PET-MAD-S 1.6+D3(BJ) (machine-learned potential) predicts that Cu₂O₃Si [Cmc2₁] (-0.8% biaxial strain in the (100) plane) (remark: without LO-TO splitting) has a highest optical phonon frequency at Γ of 1157 cm^-1. EAM (force field) gives L1₂-ordered AgPt₃ (+2.4% biaxial strain in the (001) plane) (remark: without LO-TO splitting) a highest optical phonon frequency at Γ of 184 cm^-1. HSE06 predicts that wurtzite-kesterite Ag₂S₄SiZn (-2% uniaxial strain along [001]) (remark: without LO-TO splitting) has a highest optical phonon frequency at Γ of 531 cm^-1. HSE06 gives GeNb₂O₈Sr [C2/m] (-3% biaxial strain in the (001) plane, other dimensions held) (remark: without LO-TO splitting) a highest optical phonon frequency at Γ of 947 cm^-1. SevenNet-l3i5 (machine-learned potential) gives cubic antiperovskite GeOSr₃ (remark: without LO-TO splitting) a highest optical phonon frequency at Γ of 258 cm^-1. PET-OMat-S (machine-learned potential) predicts that Mg₅S₂SeTe₂ [R3m] (remark: without LO-TO splitting) has a highest optical phonon frequency at Γ of 364 cm^-1. r2SCAN predicts that MgZnZr [P4/nmm] (remark: without LO-TO splitting) has a highest optical phonon frequency at Γ of 243 cm^-1. PBEsol gives Ga₂O₅Zn₂ [R3m] (+3% biaxial strain in the (10-10) plane) (remark: without LO-TO splitting) a highest optical phonon frequency at Γ of 681 cm^-1. HSE06+D3(BJ) gives CH2N4 [P1] (remark: without LO-TO splitting) a highest optical phonon frequency at Γ of 3306 cm^-1. rVV10 gives Au₂S₄W [I4̄2m] (on the lattice of Ag2WS4) (remark: without LO-TO splitting) a highest optical phonon frequency at Γ of 414 cm^-1. PET-OMat-S (machine-learned potential) gives GaLiNiSr [R3m] (remark: without LO-TO splitting) a highest optical phonon frequency at Γ of 400 cm^-1. PET-OMat-S (machine-learned potential) gives Al₃Pt [R3̄m] (remark: without LO-TO splitting) a highest optical phonon frequency at Γ of 351 cm^-1. rev-vdW-DF2 predicts that AlBrS [C2/m] (remark: without LO-TO splitting) has a highest optical phonon frequency at Γ of 487 cm^-1. r2SCAN+D3(BJ) predicts that TaTe₆Zr₂ [P3̄m1] (remark: without LO-TO splitting) has a highest optical phonon frequency at Γ of 235 cm^-1. r2SCAN gives BeCN₂ [I4̄2d] (at 12 GPa) (remark: without LO-TO splitting) a highest optical phonon frequency at Γ of 2258 cm^-1. PBEsol predicts that LuRb₂S₄Sc [P2/m] (remark: without LO-TO splitting) has a highest optical phonon frequency at Γ of 290 cm^-1. r2SCAN gives CoCu₃ [Pmmm] (remark: without LO-TO splitting) a highest optical phonon frequency at Γ of 266 cm^-1. HSE06 predicts that Al₃As₄In₃Sb₂ [P3m1] (at 4 GPa) (remark: without LO-TO splitting) has a highest optical phonon frequency at Γ of 396 cm^-1. HSE06 gives As₂NiScSr [I4̄m2] (remark: without LO-TO splitting) a highest optical phonon frequency at Γ of 310 cm^-1. PBEsol gives PdSiTa [Pnma] (remark: without LO-TO splitting) a highest optical phonon frequency at Γ of 403 cm^-1. PBEsol predicts that Ga₃La₂Y [P4/mmm] (remark: without LO-TO splitting) has a highest optical phonon frequency at Γ of 157 cm^-1. PBEsol predicts that CuP₃Si₂ [Imm2] (at 3 GPa) (remark: without LO-TO splitting) has a highest optical phonon frequency at Γ of 534 cm^-1. r2SCAN gives GaInSSe₂ [Cc] (remark: without LO-TO splitting) a highest optical phonon frequency at Γ of 381 cm^-1. PBEsol predicts that SnTa₂ [I4/mmm] (remark: without LO-TO splitting) has a highest optical phonon frequency at Γ of 197 cm^-1. SevenNet-0 (machine-learned potential) gives Al₃FeMn₂ [P4/mmm] (+2.25% shear strain between [001] and [110]) (remark: without LO-TO splitting) a highest optical phonon frequency at Γ of 305 cm^-1. PET-OMAD-S (machine-learned potential) predicts that Ga₂Sb [P6₃/mmc] (+2.4% uniaxial strain along [0001], other dimensions held) (remark: without LO-TO splitting) has a highest optical phonon frequency at Γ of 128 cm^-1. PBEsol predicts that tetragonal zirconium dioxide (-2% biaxial strain in the (100) plane) (remark: without LO-TO splitting) has a highest optical phonon frequency at Γ of 672 cm^-1. Experimentally, unstrained ZrO2 (tetragonal, P42/nmc) has a highest zone-centre phonon of 648 cm⁻¹ (powder, Raman spectroscopy). PBEsol predicts that As₂B₂GaSb [P3m1] (remark: without LO-TO splitting) has a highest optical phonon frequency at Γ of 651 cm^-1. HSE06 predicts that NaCl-type thallium(I) iodide (remark: without LO-TO splitting) has a highest optical phonon frequency at Γ of 43 cm^-1. In experiments on TlI (CsCl type, Pm-3m), the zone-centre TO phonon is 52 cm⁻¹. PBEsol gives KRhSe₂ [R3m] (remark: without LO-TO splitting) a highest optical phonon frequency at Γ of 237 cm^-1. r2SCAN gives BeSe [P42/mnm] (+2% uniaxial strain along [001], other dimensions held) (remark: without LO-TO splitting) a highest optical phonon frequency at Γ of 551 cm^-1. When BeSe (F-43m) is measured, the highest zone-centre phonon is 501 cm⁻¹ (film, Raman scattering). PET-OMat-S (machine-learned potential) predicts that CaIrLa₂ [R3̄m] (remark: without LO-TO splitting) has a highest optical phonon frequency at Γ of 132 cm^-1.